Benchmark for cubic Pb2Sb2O7

### Volume
| source | value | notes |
|---|---|---|
| DFT-PBE | 14.55 Å³/atom | calculated |
| SevenNet-0 (machine-learned potential) | 14.53 Å³/atom | calculated |
| DFT-r2SCAN | 13.98 Å³/atom | calculated |
| PET-OMAD-S (machine-learned potential) | 14.09 Å³/atom | calculated |
| PET-MAD-S 1.6 (machine-learned potential) | 14.04 Å³/atom | calculated |
| measured | 12.78 Å³/atom | diffraction |

### Lattice constant a
| source | value | notes |
|---|---|---|
| DFT-r2SCAN | 10.72 Å | calculated |
| DFT-PBE | 10.86 Å | calculated |
| measured | 10.4 Å | diffraction |